{"formula": "zinc-blende indium(III) phosphide(110) surface", "sg": "F-43m", "case": "film 4.2 angstroms in thickness", "measured": "ionisation energy 5.85 eV ((110) face, photoemission)", "xc": "HSE06@PBE", "ionization potential [eV]": 5.8}
{"formula": "InGa5As3Sb3", "sg": "P3m1", "case": "Se atom occupying a Sb lattice site (Se_Sb) (site 2 of 3), on 1 of 9 sublattice sites", "xc": "MACE-MPA-0 (machine-learned potential)", "ΔE_sub [eV]": -0.4}
{"formula": "Li3In intermetallic", "sg": "Fm-3m", "xc": "RPBE", "remark": "doubtful: it includes the strain energy of another functional's geometry", "ΔH_f [eV/atom]": -0.2}
{"formula": "KAgSiO3(001) surface", "sg": "C2/c", "case": "film 10.0 angstroms in thickness", "xc": "DFT (PBEsol)", "conduction band minimum below the vacuum level [eV]": 1.8}
{"formula": "gallium aluminum phosphide (Ga4AlP5)", "sg": "R3m", "case": "(11-20) facet, film 3.9 angstroms in thickness", "xc": "PET-OMAD-S (machine-learned potential)", "surface energy γ [J/m^2]": 0.7}
{"formula": "Hf2P3I3", "sg": "Pm", "xc": "PET-MAD-S 1.6 (machine-learned potential)", "remark": "doubtful: it includes the strain energy of another functional's geometry", "ΔH_f [eV/atom]": -0.5}
{"formula": "rutile (titania)", "case": "(100) facet, film 13.8 angstroms in thickness", "measured": "TiO2 (P42/mnm): ionisation energy 8 eV ((110) face)", "xc": "DFT (PBE)", "ionization potential [eV]": 7.6}
{"formula": "InGaBi2 intermetallic", "sg": "P3m1", "case": "(11-20) facet, film 6.9 angstroms in thickness", "xc": "DFT (PBE)", "ionization potential [eV]": 4.2}
{"formula": "AlIn3Sb2As2", "sg": "Cmm2", "xc": "DFT (PBE)", "bulk modulus K [GPa]": 45}
{"formula": "cubic vanadium monocarbide(001) surface", "case": "film 8.2 angstroms in thickness", "xc": "DFT-LDA", "density of states within about 0.2 eV of the Fermi energy [states/eV per atom]": 0.603}
{"formula": "Al2AsSb", "sg": "R3m", "case": "(11-20) surface, 6.3 Å film", "xc": "DFT (PBEsol)", "conduction band minimum below the vacuum level [eV]": 5.0}
{"formula": "Nb4S5Se3", "sg": "P3m1", "xc": "r2SCAN+D3(BJ)", "lattice constant a [angstrom]": 3.376, "lattice parameter c [angstrom]": 24.90}
{"formula": "SnGeSi2O8", "sg": "P-1", "xc": "rigid-ion Morse (force field)", "polycrystalline transverse sound velocity [km/s]": 5.009, "Debye characteristic temperature from elastic data [K]": 786.2}
{"formula": "Li2Ag2Cl3Br(11-20) surface", "sg": "R3m", "case": "film 3.8 angstroms in thickness", "xc": "DFT (PBEsol)", "ionization potential [eV]": 6.4}
{"formula": "Hg2PbSn intermetallic", "sg": "Cmmm", "xc": "PW91", "remark": "doubtful: it includes the strain energy of another functional's geometry", "mixing energy relative to Pb3Sn and Hg3Sn in the C2/m structure [meV/atom]": -6.939}
{"formula": "manganese bismuth telluride (MnBi2Te4)", "sg": "R-3m", "case": "free-standing 2D crystal, 2 layers thick", "xc": "PBE+D3(BJ)", "net magnetic moment μ [μB/atom]": 0.7}
{"formula": "TiCrAlC", "sg": "P-3m1", "case": "(10-10) surface, 10.3 Å film", "xc": "DFT (PBEsol)", "remark": "doubtful", "workfunction [eV]": 3.5}
{"formula": "Al4As2PSb", "sg": "Pm", "xc": "DFT (PBEsol)", "calculated energy gap [eV]": 0.6}
{"formula": "TaRe", "sg": "Cmmm", "case": "(100) surface, 7.9 Å film", "xc": "DFT-LDA", "surface energy γ [J/m^2]": 3.9}
{"formula": "In3PSb2(11-20) surface", "sg": "P3m1", "case": "film 8.9 angstroms in thickness", "xc": "DFT (PBE)", "remark": "doubtful: it includes the strain energy of another functional's geometry", "surface energy γ [J/m^2]": 0.4}
{"formula": "NaLaZrTiO6", "sg": "P2/m", "xc": "DFT (PBE)", "volume [Å³ per atom]": 13}
{"formula": "Ti2NbCN2", "sg": "Immm", "xc": "SevenNet-0 (machine-learned potential)", "volume [Å³ per atom]": 10}
{"formula": "Y3BiCl12", "sg": "Im-3m", "xc": "DFT (PBEsol)", "volume [Å³ per atom]": 36}
{"formula": "ZrSnSi2SO7", "sg": "Cm", "xc": "DFT-LDA", "volume [Å³ per atom]": 12}